First-principles data

We ran PBE on hcp magnesium (P63/mmc) (at p = 4 GPa) and found that its lowest zone-centre optic mode frequency (negative when imaginary) is 163.4 cm^-1. We ran PBE+D3(BJ) on BiSbSeTe2 (Cm) and found that its mass per unit volume is 7.232 g/cm^3 and its mean distance to the closest neighbouring atom is 3.012 Å. We ran r2SCAN on δ-Pd2Al3 (biaxial ε_∥ = +3%, (11-20) plane) and found that its density of electronic states g(E) within roughly 0.2 eV on either side of the Fermi level is 0.223 states/eV per atom. When a 2D slab of SnGeSb4Te8 (uniaxial strain ε_xx = -1%, x ∥ shortest lattice vector) is calculated with HSE03, the IP is 4.89 eV. We ran PBE on orthorhombic BTO (uniaxial [010] strain of +3%, laterally clamped) and found that its strain energy is 6.656 meV per atom and its tension-positive uniaxial stress is 5.322 GPa. We ran HSE06@PBE on InBN2 (P3m1) and found that its calculated smallest direct gap is 1.910 eV. When NbMo (Cmmm) (-1% biaxial strain in the (001) plane) is calculated with LDA, the cell length a is 3.144 Å, the unit cell dimension b is 4.468 Å, the c is 4.508 Å, the mass per unit volume is 9.903 g/cm^3, the mean distance to the closest neighbouring atom is 2.732 Å and the minimum first-shell distance around Nb is 2.732 Å. We ran PBEsol on Cu3Au-type MnPt3 (collinear AFM, moments changing sign from one (001) plane to the next) and found that its density of electronic states g(E) within roughly 0.4 eV on either side of the Fermi level is 0.895 states/eV per atom, its max. atomic spin moment m_s is 3.559 μ_B and its energy referenced to the solution from a ferromagnetic initial guess is 29.78 meV per Mn atom. Experimentally, MnPt3 (Pm-3m) has an ordered moment of 3.6 μB (for Mn, 77 K, neutron diffraction with magnetization). We ran rev-vdW-DF2 on 3R-molybdenum diselenide (R3m) (biaxial ε_∥ = +0.5%, (0001) plane) and found that its cell length a is 3.323 Å, its c is 19.39 Å, its mass per unit volume is 6.819 g/cm^3, its mean distance to the closest neighbouring atom is 2.543 Å, its minimum first-shell distance around Se is 2.543 Å and its longest Se bond length in the first coordination shell is 2.544 Å. Experimentally, unstrained MoSe2 (3-layer polytype, R3m) has a = 3.292, c = 19.392 Å (powder). Experimentally, unstrained MoSe2 (hexagonal, P63/mmc) has a density of 6.9 g/cm³ (298 K). We ran PBE on TmVB2 (P63/mmc) and found that its E_form is -0.31 eV per atom. When SnCu (P4/nmm) is calculated with PBEsol, the volume is 18.4 Å³/atom. In the lab, SnCu (P63/mmc) shows a volume of 19.33 Å³/atom (diffraction). When InGa2AlP4 (P-4m2) is calculated with PBEsol+D3(BJ), the volume is 21.2 Å³/atom. We ran PBE on Sr-fresnoite (Sr2TiSi2O8) and found that its cell length a is 8.514 Å, its c is 5.108 Å, its mass per unit volume is 3.654 g/cm^3 and its mean distance to the closest neighbouring atom is 1.797 Å. Experimentally, it has a = 8.32, c = 5.024 Å (293 K, diffraction). We ran LDA on TiSiC2 (P63mc) (under biaxial strain of +3% in the (0001) plane, other dimensions fixed) and found that its hole effective mass m_h* harmonically averaged over directions is 0.958 mₑ. We ran PBE on Hf3Nb (Pmm2) (at the lattice parameters of Hf3Zr) and found that its density of electronic states g(E) within roughly 0.2 eV on either side of the Fermi level is 1.266 states/eV per atom and its ⟨v_F⟩ is 2.760 10⁵ m/s. We ran r2SCAN on PbBe3O4 (P-62c) (remark: doubtful) and found that its hole effective mass m_h* harmonically averaged over directions is 2.124 mₑ. When CaGa4O7 (C2/c) (uniaxial [001] strain of -2%) is calculated with PBE, the longest Ga bond length in the first coordination shell is 1.910 Å and the mean transverse normal strain is 0.577 %. We ran PBE+D3(BJ) on SnHfSSe3 (P3m1) and found that its mass per unit volume is 6.426 g/cm^3, its mean distance to the closest neighbouring atom is 2.650 Å, its cell length a is 3.742 Å, its c is 12.07 Å and its ⟨d⟩ from the Hf site to its 6 NNs is 2.620 Å. When platinum(II) sulfide (P42/m) is calculated with PBE (remark: doubtful: the gap is so narrow that the bands may be inverted), the hole effective mass m_h* harmonically averaged over directions is 0.689 mₑ. When cadmium sulphide (P63mc) is calculated with GLLB-SC, the calculated E_gap is 2.38 eV. Experimentally, CdS (phase not stated) has a band gap of 2.42 eV (direct, bulk). We ran r2SCAN on K2HF (P4/mmm) (biaxial ε_∥ = +2%, (110) plane) and found that its calculated smallest direct gap is 4.548 eV. When B6NP2As3 (P3m1) is calculated with PBEsol, the mass per unit volume is 4.326 g/cm^3, the mean distance to the closest neighbouring atom is 1.907 Å, the cell length a is 3.199 Å, the c is 15.83 Å and the mean first-shell distance ⟨R⟩ for the B site is 1.960 Å. We ran PBEsol on AgCu2Sn (Pmmn) and found that its volume is 15.3 Å³/atom. When In2PI (R3m) (at p = 2 GPa) is calculated with MACE-MPA-0+D3(BJ) (machine-learned potential), the volume is 29.0 Å³/atom. We ran PBEsol on Au3In4Sn2 (P3m1) and found that its density of electronic states g(E) within roughly 0.2 eV on either side of the Fermi level is 0.344 states/eV per atom. We ran revPBE+D3 on ordered In0.5Ga0.5N (R3m) (biaxial ε_∥ = +1.5%, (0001) plane) and found that its volume is 14.1 Å³/atom. We ran r2SCAN on CrFe3V4O16 (C2) and found that its magnetization M is 0.08 Bohr magnetons per atom. When a 2D slab of ordered GeS1.25Se0.75 (at the lattice parameters of Sn4S5Se3) is calculated with PBEsol, the mean distance to the closest neighbouring atom is 2.500 Å, the vertical height h between the lowest and highest atoms is 2.981 Å and the ⟨d⟩ from the Ge site to its 6 NNs is 2.536 Å. When tetragonal ZrOS (P4/nmm) (+3% uniaxial strain along [110]) is calculated with PBEsol, the effective mass of electrons is 0.41 mₑ. We ran PBEsol on Pt2HgS3 (P-3m1) and found that its volume is 18.7 Å³/atom. When ZrWS4 (P-6m2) is calculated with PBE+D3(BJ), the mass per unit volume is 5.769 g/cm^3, the mean distance to the closest neighbouring atom is 2.485 Å, the cell length a is 3.332 Å, the c is 12.07 Å and the ⟨d⟩ from the W site to its 6 NNs is 2.447 Å. When Si2CGe (Pmn21) (biaxial ε_∥ = +1.5%, (001) plane) is calculated with revPBE+D3(BJ)+SOC, the density of electronic states g(E) within roughly 0.2 eV on either side of the Fermi level is 0.118 states/eV per atom.